Computed values

With r2SCAN, we obtain for CaAs2Se4 (C2) a formation energy of -0.74 eV/atom. Calculations on ZrSi2S6 (P21/c) with r²SCAN+rVV10 yield a formation energy of -1.09 eV/atom. Calculations on Ga4Co8Fe3Ta (P4/mmm) with r2SCAN (remark: the magnetic order is undecided) yield a magnetic moment of 1.11 μB/atom. Calculations on PtBeSe3 (Cmcm) with r²SCAN+rVV10 yield a formation energy of -0.40 eV/atom. Calculations on Mn3SiSe5 (C222) with r²SCAN+rVV10 yield a volume of 24.4 Å³/atom. Calculations on In2FeSe3S (P1) with r²SCAN+rVV10 yield a largest atomic moment of 2.91 μB, a magnetisation of 0.00 T and a size of the spin polarisation at Fermi level of 0.00 %. With r2SCAN, we obtain for Mn3TaTi2Ge3 (Amm2) a shear modulus of 82 GPa and a Young's modulus of 204 GPa. Calculations on Ti9V2Co2NiC11 (P4/mmm) with r2SCAN yield a shear modulus of 160 GPa and a Young's modulus of 395 GPa. Calculations on Pd2Sc5Sb (I4/mcm) with PBEsol yield a shear modulus of 27 GPa and a Young's modulus of 74 GPa. With r²SCAN+rVV10, we obtain for TiLa2S5 (Pnma) (NSP calculation) a density of 4.82 g/cm³ and a cohesive energy of 5.75 eV/atom. Measurements on AlPO4 (P3121) find a volume of 12.89 Å³/atom (diffraction). Calculations on AlPO4 (I-4) with r²SCAN+rVV10 yield a volume of 18.6 Å³/atom. Calculations on Cu3FeO6 (Ibca) with r²SCAN+U yield a density of 5.67 g/cm³ and an energy above competing phases of 154 meV/atom. Calculations on InCr2Nb3 (P63/mmc) with r2SCAN yield a density of 7.96 g/cm³, an energy above competing phases of 171 meV/atom, a cohesive energy of 4.66 eV/atom and a states at Fermi level of 0.40 per eV per atom. Calculations on a (1 1 2) slab of GaMn (I41/amd) with r2SCAN yield a work function of 4.43 eV. With r2SCAN, we obtain for the (112) surface of SrCuN (P42/mmc) a surface energy of 1.03 J/m2. With r²SCAN+U, we obtain for HfNi3O5 (P3) a largest atomic moment of 1.68 μB, a magnetisation of 0.00 T and a lead of parallel spins over the best other order of -62 meV per magnetic atom. With HSE06, we obtain for SnY2Se4 (Cmc21) a calculated least direct gap of 2.03 eV and a calculated band gap with spin-orbit coupling of 1.66 eV. Calculations on HfSc2MnSe6 (P-31m) with r²SCAN+rVV10 yield a largest atomic moment of 4.34 μB, a magnetisation of 0.00 T and a lead of parallel spins over the best other order of -19 meV per magnetic atom. With rev-vdW-DF2, we obtain for B6C2F12 (R-3) a volume of 12.6 Å³/atom. Calculations on a (1 0 1) slab of IrSr2O5 (Pnma) with r2SCAN yield a surface energy of 0.70 J/m2. Calculations on a (1 0 1) slab of AlFe4Ta2Si (P4/mmm) with r2SCAN yield a surface energy of 2.75 J/m2. With r²SCAN+DMFT at 600 K with a fixed double counting, we obtain for Ca2LuY2Co5C5 (Pmmm) a magnetic ions' share of the states at the poorer edge of the gap by DMFT, taken as 0 if there is no gap or a wide band sets it of 0.00 %. Calculations on the (01-12) surface of HgNi3O4 (P-3m1) with r²SCAN+U yield a surface energy of 0.77 J/m2. With r2SCAN, we obtain for Sr5GeAs2 (C2/c) (NSP calculation) a formation energy of -1.08 eV/atom.